Simulation summary

Compound; Space group; System; Functional; Result; measured
CuAu-ordered InGaP₂; -; +2.4% (001) biaxial strain; GFN1-xTB (tight binding); volume 24.5 Å³/atom; -
KNiO6I; P312; -; PBEsol; bulk modulus B0 59 GPa; -
BaCu2P2; P4/nmm; +3% biaxial strain in the (001) plane, other dimensions held; r2SCAN; calculated E_gap 0.00 eV; -
PtTi; C2/m; -; PET-OMAD-S (machine-learned potential); volume 15.3 Å³/atom; PtTi (Pm-3m): volume 16.26 Å³/atom (diffraction)
BeZnHgSe₃; Cm; -; HSE06; E_f -0.67 eV per atom; -
Sc₅MnPd₄; P4/mmm; in the ferromagnetic phase; r2SCAN; net magnetization 0.33 μB/atom; -
Na₂SrMnP₂O₈; P3̄m1; -; HSE06; net magnetization 0.36 μB/atom; -
Ta4V6GeSi; P-3m1; +2% biaxial strain in the (0001) plane; WC; density of states N(E) averaged over approximately EF ± 0.4 eV 1.133 states/eV per atom; -
Ba₃MgFe₂O₉; P3̄m1; -; AM05; calculated direct gap Eg,dir 0.709 eV; -
EuCo4P3; P4/mmm; -; PBEsol; "volumetric mass density 7.553 g cm⁻³; avg. NN distance rNN 2.277 Å; a-axis length 3.643 Å; c-axis lattice parameter 7.963 Å; avg. NN distance at the Co site (9 neighbors) 2.406 Å"; -
cubic perovskite BaFeO₃; -; -; LDA; "density of states N(E) averaged over approximately EF ± 0.2 eV 0.233 states/eV per atom; spin polarization near the Fermi level -19.11 %; highest spin magnetic moment among all atomic sites 2.849 μB"; -
BaFePtO₆; P3̄1c; in the ferromagnetic phase; r2SCAN; E_f -1.43 eV per atom; -
Ag₂PtF₆; P3̄m1; -; PBEsol; "frequency of the lowest Γ-point optical mode (negative values denote imaginary frequencies) -111.2 1/cm; average ε∞ 4.409; n∞ (orientational average) 2.100"; -
monoclinic Cu2SiS3; Cc; +3% biaxial strain in the (001) plane; HSE06; calculated E_gap 2.45 eV; unstrained Cu2SiS3 (Cc): band gap 2.56 eV (powder)
NiW; Pm3̄m; constrained to the NiMn lattice; LDA; calculated E_gap 0.00 eV; -
LiRuO₃; R3̄; -; r2SCAN; volume 10.5 Å³/atom; -